Ba2Sr2NiCrOs2O12 in R-3m by DFT (r2SCAN) => shear modulus G 86 GPa, E-modulus 221 GPa
In1 Ir2 Sb1 in P6̄m2 by DFT (r2SCAN) => volume per atom 19 A^3/atom
La2 O7 Sc3 in C2/m by r²SCAN, for the best-conducting or the mean polarisation => photon energy at which the imaginary part of the interband dielectric function reaches 1 (highest-conductivity polarization or polarization average) 5.21 eV, lowest plasmon energy (best-conducting or mean polarization) 1.64 eV
alpha-bismuth oxide in P2₁/c by DD-RSH-CAM with spin-orbit coupling => calculated Eg 3.5 eV; vs expt.: band gap = 2.8 eV (α, monoclinic)
ordered Ga₀.₂₅Al₀.₇₅N in Pmn2₁, (120) slab by DFT (r2SCAN) => specific surface energy 2.3 J m-2
Gd1 K1 Na1 S4 Sc1 in P2₁/c by Meep, on r²SCAN with the gap of HSE06 => extinction ratio of the wire-grid polariser at a wavelength of 193 nm 43.1 dB, transmittance of the wire-grid polariser at a wavelength of 193 nm 28 %
tetragonal thallium monosulfide in I4/mcm by r²SCAN+rVV10 => calculated Eg 0.6 eV; vs expt.: band gap = 1.1 eV (single crystal)
Nb2 Si1 Te4 in P2₁/c, temperature: 300 by Boltzmann equation in PET-MAD, on a structure that the potential relaxed and DFT didn't => mean phonon thermal conductivity κph at room temperature from the Peierls-Boltzmann equation with a learned interatomic potential 8.46 W/mK, directionally averaged lattice thermal conductivity κL of the isotopically pure crystal at room temperature from the phonon BTE with an ML potential 8.58 W/mK, mean ratio of phonon linewidth to phonon frequency at room temperature from the Boltzmann equation with MLIP force constants 1.27 %, off-diagonal share of the lattice thermal conductivity at room temperature in an MLIP-based BTE calculation 0.98 %, τ_4ph⁻¹/τ_tot⁻¹ for heat-carrying phonons at room temperature (machine-learned potential, Boltzmann equation) 4.5 %, Λ at κ_cum/κL = 0.5 (MLP-based phonon BTE, 300 K) 93.7 nm
Ga1 K2 Na1 Sb2 in Ibam by hybrid DFT (HSE06) => calculated Eg 1.1 eV
Fe4 Mn7 V5 in P4̄3m by DFT (r2SCAN) => volume per atom 13 A^3/atom
Mn6 Sc1 Si6 in P6/mmm, (101̄1) slab by DFT (r2SCAN) => specific surface energy 2.0 J m-2
Al1 Li4 Mg2 Si1 in P4̄m2 by DFT (r2SCAN) => lowest principal value of ρe-ph at room temperature from the r2SCAN functional 11.71 μΩ cm, resistivity anisotropy ρ_max/ρ_min (r2SCAN) 1.57, ρph(77 K) from Ziman's formula with r2SCAN 1.53 μΩ cm, temperature coefficient of the phonon-limited resistivity at room temperature in r2SCAN 0.394 % per K, Drude relaxation time at room temperature (r2SCAN) 21.1 fs, ħω_p (r²SCAN) 4.17 eV
Ge4 Pr2 Zn1 in Pnma by DFT (r2SCAN) => principal plasma energy ratio ħω_p,mid/ħω_p,max 0.85, solar absorption efficiency of a flat surface 42 %, visible light transmittance of a film 10 nm thick 20 %, localised surface plasmon Q factor (−ε1/ε2) for 633 nm light 0.00, spectral reflectance at 633 nm 58 %, polarization contrast in reflectance at 633 nm 8 points
C2 Li2 Sc1 Y1 in R3m by DFT (r2SCAN) => energy above the convex hull of competing phases 72 meV atom⁻¹
Cu2MgTiO4 in P2/m by r²SCAN+U => calculated density 4.83 g cm⁻³, energy above the convex hull of competing phases 26 meV atom⁻¹
molybdenum(III) oxide in P3̄1c, temperature: 300 by hybrid DFT (HSE06) (remark: without scattering by spins, k-mesh untested) => largest principal value of the lattice thermal conductivity tensor at room temperature (HSE06, phonon BTE) 13.34 W/mK, directionally averaged lattice thermal conductivity κL of the isotopically pure crystal at room temperature from the HSE06 phonon BTE 6.93 W/mK, 300 K lattice thermal conductivity (LTC) along a from the Peierls–Boltzmann equation using HSE06 3.49 W/mK, HSE06 phonon thermal conductivity in the b direction at room temperature from Boltzmann transport theory 3.49 W/mK, lattice part of the thermal conductivity parallel to c at room temperature (Boltzmann transport theory, HSE06 hybrid DFT) 13.34 W/mK
Hf1 N2 Sc1 in P4/mmm, without spin polarization by DFT (r2SCAN) => volume per atom 11 A^3/atom
Ag1 Cu2 Na1 O4 in P2/m by r²SCAN+U => calculated Eg 0.0 eV
Be4 Te5 Zn1 in I4̄, temperature: 300 by DFT (r2SCAN) => phonon thermal conductivity κph in the direction where it is highest, from the Boltzmann equation with r2SCAN at room temperature 22.33 W/mK, isotopically pure average lattice thermal conductivity at room temperature (r2SCAN, BTE) 25.39 W/mK, four-phonon scattering rate of heat-carrying phonons normalized to their total rate at room temperature (Boltzmann equation, r2SCAN functional) 6.0 %, phonon mean-free-path at a normalised accumulated thermal conductivity of 0.5 at room temperature (Peierls–Boltzmann equation, r²SCAN) 177.3 nm, κ_lat along the a axis at room temperature from the phonon Boltzmann equation in r2SCAN 22.33 W/mK, κ_lat,b (300 K, BTE, r2SCAN) 22.33 W/mK
Ga3 Li1 P4 Sn1 in P3m1, (112̄0) slab by r²SCAN+rVV10 => work function Φ 5.0 eV
Ag1 Li2 Sb1 in F4̄3m by r²SCAN, for its lowest face => γs 0.50 J m-2
Ge1 Li4 Pd2 Te1 in P4̄m2 by r²SCAN+rVV10 => net magnetization 0.0 μB/atom
In5SnTe6 in P-3m1 by r²SCAN, from the Fermi surface => average plasma frequency (r2SCAN) 3.98 eV
Nd2 O5 Pd1 Pt1 in P4₁, temperature: 300 by DFT (r2SCAN) => phonon thermal conductivity along the c axis at room temperature from r2SCAN Boltzmann transport calculations 6.67 W/mK